Calculated properties

* MgZnO2 (space group P-4m2), +2% uniaxial strain along [001]: r2SCAN meta-GGA atomic volume 12 Å^3/atom
* orthorhombic Al3As2Sb (space group Imm2), under biaxial strain of +1.5% in the (010) plane: r2SCAN meta-GGA lowest Γ-point phonon frequency excluding acoustic modes (imaginary reported as negative) 82.84 cm^-1, mean κ_lat (T = 300 K) 46.46 W/mK, average κL at 300 K (isotopically pure) 47.66 W/mK
* rhombohedral Hg2Ga2O5 (space group R3m): SCAN (remark: doubtful: it includes the strain energy of another functional's geometry) E_form -1.1 eV/atom
* orthorhombic ordered Si0.5Ge0.5 (space group Imm2), under biaxial strain of -2.4% in the (001) plane: PET-OMat-S (machine-learned potential) (remark: without LO-TO splitting) highest phonon wavenumber at q = 0 (without LO–TO splitting) 460 cm^-1 [measured: Si0.5Ge0.5 (diamond-type random alloy, Fd-3m): highest zone-centre phonon = 490 cm⁻¹ (film, 300 K, Raman scattering)]
* tetragonal LuInN2 (space group I41/amd): PET-OMAD-S (machine-learned potential) (remark: without LO-TO splitting) highest phonon wavenumber at q = 0 (without LO–TO splitting) 520 cm^-1
* tetragonal Zr2AgAl (space group P4/mmm), under uniaxial strain of +1% in the [110] direction: MS-B86bl ⟨vF⟩ 3.596 10⁵ m/s, strain energy per atom 0.523 meV per atom, axial stress under uniaxial loading (tensile positive) 1.056 GPa
* cubic ZrPtRuZn (space group F-43m): MS-B86bl E_form -0.7 eV/atom
* tetragonal Sr4Sb2O (space group I4mm): DD-RSH-CAM+SOC computed VBM–CBM gap 1.5 eV
* hexagonal AuZn (space group P-6m2): HSE06 hybrid DFT average DOS within approximately ±0.2 eV of the Fermi level 0.336 states/eV per atom
* trigonal Pb3Hg3S4Se2 (space group P3m1): DFT (PBEsol) E_form -0.2 eV/atom
* cubic CdSn (space group Pm-3m): vdW-DF3-opt2 atomic volume 25 Å^3/atom
* CaAs2 (space group Cmcm): r2SCAN meta-GGA atomic volume 22 Å^3/atom
* orthorhombic ordered GaAs0.6Sb0.4 (space group Imm2): r2SCAN meta-GGA E_form -0.3 eV/atom
* cubic ZrNiCuAl (space group F-43m): DFT-LDA atomic volume 14 Å^3/atom
* orthorhombic Ba2Ag3Ga (space group Pmm2): BEEF-vdW atomic volume 31 Å^3/atom
* rhombohedral SrPbSn2O6 (space group R3): DFT-LDA computed VBM–CBM gap 2.5 eV